First-principles data

Within SevenNet-l3i5 (machine-learned potential), RbK2TlCl4 (P2/m) is found to have a Voigt–Reuss–Hill shear modulus of 8.36 GPa, a polycrystalline Young's modulus (Hill) of 21.39 GPa, a polycrystalline Poisson's ratio ν (Hill average) of 0.280, a polycrystalline longitudinal elastic wave velocity v<sub>l</sub> of 2.981 km s⁻¹, a transverse acoustic velocity v<sub>T</sub> in polycrystalline form of 1.647 km s⁻¹ and a Θ<sub>D</sub> (elastic) of 168.1 K.
Within PBEsol, BaRh2Sb (R-3m) is found to have an E<sub>form</sub> of -0.5 eV per atom.
Within HSE06, trigonal YScCSe (P-3m1) (remark: doubtful) is found to have a computed lowest direct band-gap energy E<sub>dir</sub> of 1.114 eV.
Experiment gives unstrained AuMg (Pm-3m) a volume of 17.48 Å³/atom (diffraction). Within AM05+SOC, CsCl-type AuMg (under biaxial strain of +2.25% in the (001) plane) is found to have an atomic volume of 17 Å³ per atom.